DFT results

Crystal  Symmetry  Case  expt.  Functional  Remark  Result
Mn2ZnAl  P4/mmm  -  -  PBEsol  -  volume 13 Å³/atom
ScAlO3  R32  -  -  LDA  -  formation energy -3.6 eV atom⁻¹
WMoS2Se2  Cm, No. 8  ultrathin sheet, number of layers: 1  -  PBE+D3(BJ)  -  formation energy -0.7 eV atom⁻¹
NbZrTiN3  Fmm2, No. 42  -  -  r2SCAN  -  average DOS within approximately ±0.4 eV of the Fermi level 0.399 states/eV per atom
NbZrN2  P-6m2, No. 187  S replacing N, 1 in every 18 substituted  -  PBEsol  -  ΔE_sub 2.7 eV
CuRu3  Pm-3m, No. 221  (111)-oriented surface, t_film = 6.5 Å  -  PBE  -  magnetization M 0.3 μB/atom
Mo  Im-3m  (001) surface, 7.8 Å film  work function 4.5 eV (single crystal, (001) face, thermionic emission)  r2SCAN  -  work function Φ 3.9 eV
low quartz (silicon dioxide)  -  (10-10)-oriented surface, t_film = 11.6 Å  SiO2 (amorphous): ionisation energy 9.4 eV  HSE06@PBE  -  VBM depth below vacuum 8.8 eV
CsPbBrCl2  P4/mmm  -  -  PET-OMAD-S (machine-learned potential)  -  formation energy -1.5 eV atom⁻¹
PdNiGeSi  Pmn21, No. 31  Al replacing Ge, 1 in every 8 substituted  -  r2SCAN  doubtful: it includes the strain energy of another functional's geometry  ΔE_sub -0.7 eV
MgCd2SeTe2  P3m1, No. 156  (11-20)-oriented surface, t_film = 6.7 Å  -  HSE06@PBE  -  calculated bandgap 2.5 eV
CoPtSi4  R-3m, No. 166  -  -  PBE  -  lowest ω_opt(Γ) (< 0 if imaginary) 81.64 cm⁻¹
In3Sn  Cmmm, No. 65  -  -  PBE  -  volume 28 Å³/atom
CuPt-ordered GaAlAs2  R3m  (11-20) surface, 12.0 Å film  -  PBEsol  -  VBM depth below vacuum 5.2 eV
SnBiSbTe4  R3m, No. 160  -  -  r2SCAN  -  harmonic average of the effective mass of holes over crystal directions 0.071 m0
BaSrHfTiO6  F-43m, No. 216  -  -  PBEsol  doubtful  harmonic average of the effective mass of holes over crystal directions 1.180 m0
Hf3S4Se2  P-3m1  -  -  PBE+D3(BJ)  -  cell parameter a 3.643 Å; c lattice constant 17.56 Å
zincite (zinc(II) oxide)  -  (10-10)-oriented surface, t_film = 11.2 Å  ionisation energy 7.82 eV ((10-10) face)  PBEsol  -  VBM depth below vacuum 5.8 eV
rock-salt TiN  Fm-3m  In substituting for Ti, 1 in 16  -  PBE  -  average DOS within approximately ±0.4 eV of the Fermi level 0.386 states/eV per atom
In3GaTeSe3  Cm, No. 8  -  -  PBEsol+D3(BJ)  doubtful: the gap is so narrow that the bands may be inverted  harmonic average of the effective mass of holes over crystal directions 0.091 m0
TaSeS  P3m1, No. 156  -  -  PBE+D3(BJ)  -  volume 20 Å³/atom
ordered Ge0.5Si0.5O2  P21, No. 4  (001)-oriented surface, t_film = 14.0 Å  -  SevenNet-l3i5 (machine-learned potential)  -  surface formation energy 1.4 J m⁻²
MoSi3C4  P3m1, No. 156  Al replacing Si (site 3 of 3), 1 in every 12 substituted  -  r2SCAN+SOC  doubtful: the average over energy may be far from the value at the Fermi level itself, and can even change the other way  average DOS within approximately ±0.4 eV of the Fermi level 0.267 states/eV per atom
diamond cubic silicon  Fd-3m, No. 227  (001)-oriented surface, film thickness: 10.9 Å, termination: H  -  PBE  -  VBM depth below vacuum 5.0 eV
Ga2AlP2As  P3m1, No. 156  (11-20)-oriented surface, t_film = 3.9 Å  -  PW91  -  electron affinity 3.6 eV
CsLi2Cl3  Cmcm, No. 63  -  -  PBEsol  -  cell parameter a 9.502 Å; unit cell dimension b 11.37 Å; c lattice constant 5.765 Å; theoretical density 2.700 g/cm³; average nearest-neighbor distance 2.521 Å; minimum nearest-neighbour distance 2.289 Å
Fe6PtPd  P4/mmm, No. 123  neutral Pd-on-Fe antisite defect (site 2 of 2), supercell of 32 atoms  -  PBEsol  -  average DOS within approximately ±0.4 eV of the Fermi level 1.112 states/eV per atom; spin polarization ratio near the Fermi energy -38.91 %; M_tot per cell 63.82 Bohr magnetons; largest local spin magnetic moment μ_spin 2.700 Bohr magnetons
Fe2O3 (iron sesquioxide)  R-3c, No. 167  -  Fe2O3 (C2/c): volume 10.07 Å³/atom (293 K, diffraction)  SevenNet-0 (machine-learned potential)  -  volume 11 Å³/atom
Mg3Cd3Zn6Se11S  P31m, No. 157  -  -  PET-MAD-S 1.6 (machine-learned potential)  -  bulk modulus B_0 53 GPa
TiTa2NbAl12  Pmmm, No. 47  neutral Ta-on-Al antisite defect (site 2 of 6), 32-atom host supercell, chemical potentials taken from the elemental phases  -  SCAN  doubtful: it includes the strain energy of another functional's geometry  defect formation energy 0.8 eV
alpha-zirconium  -  (0001)-oriented surface, t_film = 7.8 Å  Zr (α (hcp), P63/mmc): mean surface energy 1.9 J/m²  ADP (force field)  -  surface formation energy 0.9 J m⁻²
TiV3Al2C2  P3m1  Ga substituting for Al (next to 6 Al and 6 V), 1 in 8  -  PBEsol  -  ΔE_sub -0.1 eV